non-SCC DFTB (tight binding) run on 3C-SiC, (001) biaxial strain, ε = +3% (remark: without LO-TO splitting) finished: top zone-centre optical mode = 597 1/cm [expt.: unstrained SiC (3C (zinc blende), F-43m): highest zone-centre phonon 797.5 cm⁻¹ (292 K, FTIR reflectance)]
SevenNet-0 (machine-learned potential) run on YGaAl2O6 in Pm (remark: without LO-TO splitting) finished: top zone-centre optical mode = 822 1/cm
PET-OMAD-S (machine-learned potential) run on tetragonal Cu1 Rb1 Te1 in P4/nmm, +1% biaxial strain in (001), no Poisson relaxation (remark: without LO-TO splitting) finished: top zone-centre optical mode = 130 1/cm
DFT-PBEsol run on B2 KI (remark: without LO-TO splitting) finished: top zone-centre optical mode = 75 1/cm [expt.: KI (Fm-3m): highest zone-centre phonon 101 cm⁻¹ (film, far-infrared transmission)]